Computed values

When CaGa₂O₄ (space group #63) is calculated with r²SCAN, the volume is 10.4 A^3/atom. Experiment gives CaGa2O4 (P21/c) a volume of 13.29 Å³/atom (diffraction).

We ran LDA+U on CuO (space group #131) and found that its softest optical mode frequency at q = 0 (negative if unstable) is 169.4 1/cm.

When CuBO2 (space group I-42d) is calculated with GGA-PBEsol, the incompressibility is 227 GPa.

When MgOsO₄ (space group #30) is calculated with HSE (remark: doubtful), the calculated direct gap E_g,dir is 1.070 eV.

When Hf2GaN (space group P63/mmc) (+1.5% uniaxial strain along [1-100], other dimensions held) is calculated with LAK (remark: doubtful), the DOS near E_F (about ±0.2 eV) is 0.291 states/eV per atom.

We ran r²SCAN on beta-cristobalite-type GeO₂ (space group #122) (+2.4% uniaxial strain along [001]) and found that its strain-induced change in total energy is 0.879 meV atom⁻¹ and its axial stress under uniaxial loading (tensile positive) is 0.749 GPa.

We ran PET-OMAD-S (machine-learned potential) on PtIr (space group #59) and found that its volume is 14.5 A^3/atom.

When HfVTi₂S₈ (space group #156) is calculated with rVV10, the calculated E_gap is 0.00 eV.

We ran LDA on MgNi2Ga (space group P63/mmc) and found that its E_f is -0.35 eV per atom.

When Ti₆PdIn (space group #200) is calculated with GGA-PBEsol, the room-temperature resistivity is 65.4 micro-ohm cm.

We ran SOGGA on YLu₃Zr₂P₆ (space group #38) (-1.5% biaxial strain in the (010) plane) and found that its DOS near E_F (about ±0.4 eV) is 0.265 states/eV per atom.

When Mg4Ga4PN3 (space group I4mm) is calculated with BEEF-vdW (remark: doubtful: the cell and its end members may not have kept one structure), the alloy formation enthalpy from the P4/nmm parent compounds MgGaN and MgGaP is 90.58 meV atom⁻¹.

When Na₂ThAs₂ (space group #164) is calculated with GGA-PBEsol, the incompressibility is 46 GPa.

When Pb₄SnSe₂Te₃ (space group #160) (-1.5% biaxial strain in the (0001) plane) is calculated with HSEsol+SOC, the strain-induced change in total energy is 2.898 meV atom⁻¹ and the average in-plane stress (tensile positive) is -0.811 GPa.

When BaCuAlSi₂ (space group #119) (+1.6% uniaxial strain along [001]) is calculated with r2SCAN+SOC, the DOS near E_F (about ±0.2 eV) is 0.219 states/eV per atom, the strain-induced change in total energy is 1.611 meV atom⁻¹ and the axial stress under uniaxial loading (tensile positive) is 1.486 GPa.

When BaAu₂SnTe₄ (space group #23) is calculated with rSCAN (remark: doubtful: it includes the strain energy of another functional's geometry), the E_f is -0.63 eV per atom.